NbWS3Te (P3m1), ε_biax = +3% in the (0001) plane, all other strains zero by DFT (PBE) -> density of states within about 0.2 eV of the Fermi level 0.744 states/eV per atom
titanium iridium palladium silicide TiIrPd2Si4 (Pm), biaxial ε∥ = -2%, (001) plane by DFT (PBEsol) -> density of states within about 0.2 eV of the Fermi level 0.295 states/eV per atom, energy relative to the unstrained cell 10.38 meV/atom, mean in-plane stress, positive in tension -5.573 GPa
barium titanium vanadium oxide Ba2TiVO6 (P4/mmm), +3% axial strain along [001] at fixed cross-section by r2SCAN meta-GGA -> density of states within about 0.2 eV of the Fermi level 0.171 states/eV per atom, spin polarisation near the Fermi level 99.99 %, largest spin moment on one atom 1.060 μB, energy relative to the unstrained cell 8.600 meV/atom, uniaxial stress, positive in tension 7.449 GPa
zirconium molybdenum nitride ZrMoN2 (R-3m), external pressure of 5 GPa by WC -> density of states within about 0.2 eV of the Fermi level 0.517 states/eV per atom, mean Fermi velocity 4.965 10⁵ m/s
VW2CN2 (Cm), biaxial ε∥ = +1.5%, (010) plane by r2SCAN meta-GGA -> density of states within about 0.2 eV of the Fermi level 0.342 states/eV per atom
Fe5Co3PtNi (Amm2), +2% biaxial strain in the (001) plane by DFT (PBE) -> density of states within about 0.2 eV of the Fermi level 0.937 states/eV per atom, spin polarisation near the Fermi level -56.71 %, largest spin moment on one atom 2.770 μB
bismuth antimonide Bi2Sb (C2/m), uniaxial strain ε = +1% along [001] by rev-vdW-DF2 (remark: doubtful) -> density of states within about 0.2 eV of the Fermi level 0.102 states/eV per atom
iron nickel selenide FeNiSe2 (P-3m1) by DFT (PBE) -> density of states within about 0.2 eV of the Fermi level 1.075 states/eV per atom, mean Fermi velocity 2.558 10⁵ m/s
MgCu3O4 (P-43m), at 12 GPa by DFT-LDA -> density of states within about 0.2 eV of the Fermi level 0.978 states/eV per atom, largest spin moment on one atom 0.000 μB
vanadium tungsten oxide VWO5 (I4mm) by revPBE -> density of states within about 0.2 eV of the Fermi level 0.311 states/eV per atom
Ag2NiSn intermetallic (F-43m), uniaxial strain ε = -0.5% along [001] by DFT (PBEsol) -> density of states within about 0.2 eV of the Fermi level 0.416 states/eV per atom, mean Fermi velocity 8.019 10⁵ m/s, energy relative to the unstrained cell 0.092 meV/atom, uniaxial stress, positive in tension -0.150 GPa
TiCo intermetallic (R-3m) by LAK -> density of states within about 0.2 eV of the Fermi level 0.966 states/eV per atom, mean Fermi velocity 3.759 10⁵ m/s
FeNi2Ge (P4/mmm), -2% biaxial strain in the (001) plane by DFT (PBEsol) (remark: not the ground state) -> density of states within about 0.2 eV of the Fermi level 0.717 states/eV per atom, mean Fermi velocity 1.949 10⁵ m/s, spin polarisation near the Fermi level -67.89 %, largest spin moment on one atom 1.946 μB, energy relative to the unstrained cell 9.173 meV/atom, mean in-plane stress, positive in tension -6.887 GPa
cobalt hafnium silicide Co2HfSi2 (I4/mmm) by rSCAN -> density of states within about 0.2 eV of the Fermi level 0.457 states/eV per atom
tantalum titanium silicide TaTi3Si4 (Pmmm), uniaxial strain ε = +3% along [100] by DFT (PBEsol) -> density of states within about 0.2 eV of the Fermi level 0.609 states/eV per atom, energy relative to the unstrained cell 5.858 meV/atom, uniaxial stress, positive in tension 4.315 GPa
fluorite-type Al2Cu (Fm-3m), +1% biaxial strain in the (111) plane, other dimensions held by WC -> density of states within about 0.2 eV of the Fermi level 0.285 states/eV per atom, mean Fermi velocity 11.27 10⁵ m/s
Rb2Cu2Cl3Br3 (Cm), uniaxial strain ε = +2% along [100] by DFT-LDA -> density of states within about 0.2 eV of the Fermi level 0.675 states/eV per atom
MoGeSi (I4mm), +1.5% uniaxial strain along [001] by DFT (PBEsol) -> density of states within about 0.2 eV of the Fermi level 0.157 states/eV per atom, mean Fermi velocity 4.374 10⁵ m/s, energy relative to the unstrained cell 3.668 meV/atom, uniaxial stress, positive in tension 5.466 GPa
MnBC (P-6m2) by DFT (PBE) -> density of states within about 0.2 eV of the Fermi level 0.316 states/eV per atom, mean Fermi velocity 4.722 10⁵ m/s, spin polarisation near the Fermi level -40.79 %, largest spin moment on one atom 3.297 μB
MgAg6 (I4/mmm) by DFT (PBEsol) -> density of states within about 0.2 eV of the Fermi level 0.281 states/eV per atom
CoPS3 (C2/m) by DFT-LDA -> density of states within about 0.2 eV of the Fermi level 0.626 states/eV per atom, largest spin moment on one atom 0.000 μB; vs experiment: ordered moment = 3.4 μB (monoclinic layered van der Waals, for Co, neutron diffraction)
cobalt hafnium niobium silicide Co4HfNbSi4 (Cmmm), ε_biax = +2.4% in the (010) plane, all other strains zero by DFT (PBEsol) -> density of states within about 0.2 eV of the Fermi level 0.608 states/eV per atom
hcp Ru (P63/mmc), -0.75% biaxial strain in the (10-10) plane by DFT-LDA -> density of states within about 0.2 eV of the Fermi level 0.755 states/eV per atom, mean Fermi velocity 6.858 10⁵ m/s, energy relative to the unstrained cell 4.167 meV/atom, mean in-plane stress, positive in tension -6.043 GPa
Hg2PCl (P3m1) by PBE+D3(BJ) -> density of states within about 0.2 eV of the Fermi level 0.163 states/eV per atom
BaPd2PAs (P4/mmm), biaxial ε∥ = +1%, (001) plane by TPSS (remark: doubtful) -> density of states within about 0.2 eV of the Fermi level 0.372 states/eV per atom
B1 NbC by DFT-LDA -> density of states within about 0.2 eV of the Fermi level 0.356 states/eV per atom, mean Fermi velocity 8.265 10⁵ m/s
Ni3Cu3Sn2 intermetallic (Pmm2), biaxial ε∥ = +2%, (100) plane by vdW-DF -> density of states within about 0.2 eV of the Fermi level 0.539 states/eV per atom
LiHfZr2 (Pmm2), +0.75% uniaxial strain along [001] by DFT (PBEsol) -> density of states within about 0.2 eV of the Fermi level 1.226 states/eV per atom, mean Fermi velocity 2.468 10⁵ m/s, energy relative to the unstrained cell 0.119 meV/atom, uniaxial stress, positive in tension 0.381 GPa
CaCu2P2 (I4/mmm), on the lattice of CaPd2P2 by r2SCAN meta-GGA -> density of states within about 0.2 eV of the Fermi level 0.215 states/eV per atom
RuCuAg (I4mm), +1.5% biaxial strain in the (110) plane by DFT (PBEsol) -> density of states within about 0.2 eV of the Fermi level 0.883 states/eV per atom, mean Fermi velocity 3.954 10⁵ m/s, energy relative to the unstrained cell 2.929 meV/atom, mean in-plane stress, positive in tension 2.363 GPa
β-NiZn (Pm-3m) by DFT-LDA -> density of states within about 0.2 eV of the Fermi level 0.546 states/eV per atom, mean Fermi velocity 4.746 10⁵ m/s
BiSbO2S2 (Cmmm) by DFT (PBE) (remark: doubtful) -> density of states within about 0.2 eV of the Fermi level 0.245 states/eV per atom